Calculated properties

Zr2HfO6 (P-3m1), at 7.5 GPa by r2SCAN -> hole mass (harmonic mean over directions) 0.715 m_e
K2PdF6 (Fm-3m) by PBEsol (remark: doubtful) -> hole mass (harmonic mean over directions) 4.879 m_e
SiO2 (Ima2), -0.8% biaxial strain in the (001) plane by PBEsol (remark: doubtful) -> hole mass (harmonic mean over directions) 3.550 m_e
SnS2, 2D slab, +1% biaxial strain in its plane by PBEsol -> hole mass (harmonic mean over directions) 0.460 m_e, energy relative to the unstrained cell 1.813 meV/atom, mean in-plane stress, positive in tension 0.889 N/m
LiZnSb (P63mc), +2.4% uniaxial strain along [010] by GLLB-SC -> hole mass (harmonic mean over directions) 0.161 m_e
olivine LiMnPO4 by PBE -> hole mass (harmonic mean over directions) 2.907 m_e, largest spin moment on one atom 4.527 μB; vs lab value: ordered moment 4.29 μB (for Mn)
Te2P2O9 (Cc), +1.5% uniaxial strain along [100], other dimensions held by PBEsol -> hole mass (harmonic mean over directions) 2.329 m_e, energy relative to the unstrained cell 1.138 meV/atom, uniaxial stress, positive in tension 2.135 GPa
Sc8YInN10 (P-1) by PBE -> hole mass (harmonic mean over directions) 0.412 m_e